Simulation summary

crystal  space group  system  expt.  method  remark  result
GaPSiSe  P3m1, No. 156  -  -  r2SCAN+D3(BJ)  -  m_e* 0.30 m₀
CaLaPdAg  Amm2  -  -  MACE-MPA-0 (machine-learned potential)  -  enthalpy of formation -0.57 eV per atom
KRbI2O6  Pm  -  -  r2SCAN  -  volume 18.2 Å³/atom
Ta2BP  P63/mmc, No. 194  -  -  r2SCAN  -  cell length a 3.336 Å; c lattice constant 11.59 Å; ρ 12.00 g/cm^3; mean nearest-neighbour (NN) spacing 2.347 Å
Sc3N2  R-3m, No. 166  -  -  PBEsol+SOC  doubtful: it includes the strain energy of another functional's geometry  enthalpy of formation -1.68 eV per atom
TaRuPtCu  Pmmm, No. 47  -  -  AM05  -  enthalpy of formation -0.37 eV per atom
Nb2BSb  P63/mmc, No. 194  -  -  MS-PBEl  -  enthalpy of formation -0.50 eV per atom
Li3N  Pm-3m, No. 221  uniaxial [001] strain of -2%  unstrained Li3N (P6/mmm): volume = 11.36 Å³/atom (diffraction)  PET-MAD-S 1.6 (machine-learned potential)  -  volume 14.2 Å³/atom
InGa3Te3Se  P3m1  +1.5% biaxial strain in the (0001) plane, other dimensions held  -  rVV10  -  strain energy per atom 3.282 meV atom⁻¹; mean in-plane normal stress in the tension-positive convention 1.103 GPa
CsAcTeSe  R3m, No. 160  uniaxial [11-20] strain of +1%  -  HSE06  -  theoretical minimum direct energy gap 3.078 eV
SrBi2ZrO6  R-3  on the lattice of CaBi2ZrO6  -  r2SCAN  without LO-TO splitting  highest Γ-point phonon frequency 690 cm^-1
NbW3RuC5  P3m1, No. 156  -  -  rSCAN  -  electronic DOS in a window of about ±0.2 eV centered on the Fermi energy 0.246 states/eV per atom
B19 WIr  -  biaxial ε_∥ = +1.5%, (100) plane  -  MS1  -  electronic DOS in a window of about ±0.2 eV centered on the Fermi energy 0.611 states/eV per atom; Fermi-surface average of v_F 5.665 10⁵ m/s; strain energy per atom 14.51 meV atom⁻¹; mean in-plane normal stress in the tension-positive convention 10.36 GPa
Sn2Si2CGe3  Amm2, No. 38  at p = 2 GPa  -  HSE06  -  theoretical VBM–CBM gap 0.00 eV
BiTeBr  P21/m, No. 11  -  BiTeBr (CdI2 type, P3m1): band gap = 0.6 eV (approximate value)  DD-r2SCANH+SOC  -  theoretical VBM–CBM gap 1.09 eV
Sc2HfIr2  P-3m1, No. 164  -  -  PBEsol  -  volume 19.3 Å³/atom
LiZnNO4  I-4, No. 82  -  -  MS-PBEl  -  enthalpy of formation -0.77 eV per atom
Hf2PdTe3Se3  R3, No. 146  -  -  r2SCAN+rVV10  -  volume 27.0 Å³/atom
ScNaSe2  R3m  -  -  PBEsol  -  volume 25.0 Å³/atom
SrB2HfO6  R-3c  on the lattice of BaB2HfO6  -  DD-PBE0  -  theoretical VBM–CBM gap 8.18 eV
SnPbSi2O8  P2/m, No. 10  -  -  r2SCAN+rVV10  -  m_e* 0.28 m₀
MgCdGe2P4  I-4  -  -  PET-OMat-S+D3(BJ) (machine-learned potential)  -  incompressibility 71 GPa
CdAlAsS  R3m, No. 160  -  -  r2SCAN  -  ρ 4.288 g/cm^3; mean nearest-neighbour (NN) spacing 2.400 Å; cell length a 4.056 Å; c lattice constant 20.09 Å; average nearest-neighbor distance at the 4-coordinate As site 2.495 Å
AlGa3Se8  P1, No. 1  -  -  PET-OMat-S+D3(BJ) (machine-learned potential)  -  enthalpy of formation -0.44 eV per atom